Computed values

r2SCAN+rVV10 gives RbTcO3 (Pm-3m) a magnetic moment of 0.00 μB per atom.

G0W0 with spin-orbit coupling gives BePdI4 (Ibam) a computed band gap E_g of 2.73 eV.

r2SCAN predicts that Zr5O2 (C2/c) has a magnetic moment of 0.00 μB per atom.

HSEsol gives AuGaO2 (R-3m) a computed band gap E_g of 1.09 eV.

r2SCAN+rVV10 predicts that a (010)-oriented surface of CuAlTe2 (Pmc21) has a depth of the valence band maximum below the vacuum level in semilocal DFT of 4.66 eV and a semilocal EA of 3.43 eV.

HSE06 gives CaTi4Sn3O12 (Pmmn) a computed band gap E_g of 2.45 eV.

r2SCAN+U predicts that NiV2O6 (C2/m) has a volume per atom of 11.0 Å³/atom. As measured, NiV2O6 (P-1) has a volume of 10.88 Å³/atom (diffraction).

r2SCAN+rVV10 gives Na2Au (I4/mcm) a formation energy per atom of -0.23 eV per atom.

HSE06 predicts that Pt2SeS (P-4m2) has a computed minimum direct band gap of 1.53 eV, a computed fundamental gap including spin–orbit effects of 1.43 eV, a ρ of 10.37 g/cm³ and a decomposition energy (negative if stable) of 16 meV atom⁻¹.

r2SCAN predicts that Na2Hf8(CN2)5N8 (R-3m) has a magnetic moment of 0.00 μB per atom.

HSE06 gives Zn8TeSe4S3 (P3m1) a computed band gap E_g of 1.28 eV.

r2SCAN+rVV10 gives K2Hf3Pd9As3P4 (Pm) a computed band gap E_g of 0.00 eV.